compound	symmetry	method	bulk modulus [GPa]	lab value
AcSn3	Pm-3m	DFT-LDA	63	-
chalcopyrite CdGeAs2	-	r2SCAN+rVV10	64	bulk modulus = 69.7 GPa
As2Te3	P-3m1	r2SCAN+rVV10	35	As2Te3 (C2/m): bulk modulus = 24 GPa (powder, high-pressure X-ray diffraction)
Cd2AsI	Pna2_1	r2SCAN+rVV10	31	-